β-Bi2Pd was studied in LDA, where its mean atomic volume equals 23.6 A^3/atom. In experiments on it, the volume is 24.46 Å³/atom (diffraction). HfTi3O8 (P-4m2) (+1% biaxial strain in the (100) plane) was studied in PBEsol, where its mean atomic volume equals 12.1 A^3/atom. ordered MoS0.5Se0.5Te (P3m1, #156) was studied in LDA, where its mean atomic volume equals 20.7 A^3/atom. Within r2SCAN, Ba2HfPbO6 (P4/mmm, #123) is found to have a mean atomic volume of 15.1 A^3/atom. Within PET-MAD-S 1.6 (machine-learned potential), SrPbCl4 (R-3m, #166) is found to have an elastic stiffness c44 of 19.76 GPa, a ν (Hill average) of 0.350, a polycrystalline longitudinal elastic wave velocity vl of 3.741 km/s, a vt (polycrystal) of 1.796 km/s and a Debye temperature from elastic wave velocities of 196.7 K. Within PBE, KCu2NbSe4 (Ama2, #40) is found to have a longest Cu bond length in the first coordination shell of 2.464 angstrom. Cd2AsCl (P3m1, #156) (-1.2% biaxial strain in the (0001) plane) was studied in PW91, where its mean atomic volume equals 30.5 A^3/atom. Within r2SCAN, PbZrO3 (Cmcm) (+2.4% uniaxial strain along [100]) is found to have a strain energy of 5.505 meV per atom and a uniaxial tensile stress (negative in compression) of 5.294 GPa. Hg2CuSn (Fm-3m, #225) was studied in PET-OMat-S (machine-learned potential), where its mean atomic volume equals 22.4 A^3/atom. GeGaSb3Te7 (P3m1, #156) was studied in LDA, where its mean atomic volume equals 29.0 A^3/atom. Re3B (Cmcm, #63) was studied in PBEsol, where its computed band gap equals 0.00 eV. Measurements on Re3B (Cmcm) find a band gap of 0 eV (a metal, no gap). Within PBE, vacancy-ordered double perovskite Cs2PbCl6 (Fm-3m, #225) is found to have a mean atomic volume of 35.3 A^3/atom. In experiments on it, the volume is 31.57 Å³/atom (diffraction). ordered In0.25Al0.75As (P2/m, #10) (at 2.5 GPa) was studied in r2SCAN, where its unit-cell parameter a equals 6.119 angstrom, its length of lattice vector b equals 3.763 angstrom, its lattice constant c equals 6.578 angstrom, its D_calc equals 5.432 g/cc, its ⟨dNN⟩ equals 2.603 angstrom and its distance from arsenic to the closest atom in its first coordination shell equals 2.545 angstrom. Within PBEsol, CsSn (Cmcm, #63) (on the lattice of CsGe) is found to have a ⟨dNN⟩ of 3.201 angstrom and a ⟨dNN⟩ (Sn site, 2-fold coordination) of 2.767 angstrom. ordered Sc0.5In0.5N (P4/mmm, #123) (-1% uniaxial strain along [001]) was studied in r2SCAN, where its mean atomic volume equals 12.1 A^3/atom. Within PBE, NbTi3O8 (C2/m, #12) (+1.2% biaxial strain in the (001) plane) is found to have a unit-cell parameter a of 9.525 angstrom, a length of lattice vector b of 6.057 angstrom, a lattice constant c of 4.638 angstrom, a D_calc of 4.524 g/cc, a ⟨dNN⟩ of 1.994 angstrom and a distance from niobium to the closest atom in its first coordination shell of 2.005 angstrom. Within PBEsol, Co2PtNiSi4 (Pm) (at 3 GPa) is found to have a unit-cell parameter a of 5.163 angstrom, a length of lattice vector b of 3.297 angstrom, a lattice constant c of 5.773 angstrom, a D_calc of 8.177 g/cc, a ⟨dNN⟩ of 2.279 angstrom and a distance from silicon to the closest atom in its first coordination shell of 2.218 angstrom. In2Al3NP4 (Cm, #8) (-2% biaxial strain in the (010) plane) was studied in HSE06@PBE, where its computed band gap equals 1.66 eV. InGaS2 (R3m) (on the lattice of InGaSe2) was studied in PBE+D3(BJ), where its computed band gap equals 0.52 eV. Within PBE, ordered Ba0.5Sr0.5MoO3 (Fm-3m, #225) is found to have a D(E) averaged from about 0.2 eV below to about 0.2 eV above EF of 0.350 states/eV per atom. Within PBEsol, Hf4CN3 (R-3m) (+2% uniaxial strain along [0001]) is found to have a mean atomic volume of 11.7 A^3/atom. Sc2LuAlO6 (R3, #146) was studied in PBE, where its formation energy per atom equals -3.34 eV/atom. Within PBE+D3(BJ), SnGeGaSb3S8 (Pm, #6) is found to have a mean atomic volume of 23.7 A^3/atom. TaW5N6 (P-6m2, #187) was studied in PW91, where its D(E) averaged from about 0.4 eV below to about 0.4 eV above EF equals 0.478 states/eV per atom.